crystal  symmetry  system  theory  result  experiment
Ir3Ni  P4/mmm, #123  -  GGA-PBEsol  calculated electronic band gap 0.00 eV  -
wurtzite ZnO  -  biaxial ε_∥ = +1.6%, (0001) plane  GGA-PBEsol  cell volume per atom 12.0 Å3/atom  unstrained ZnO (P63mc): volume 11.90 Å³/atom (298 K, diffraction)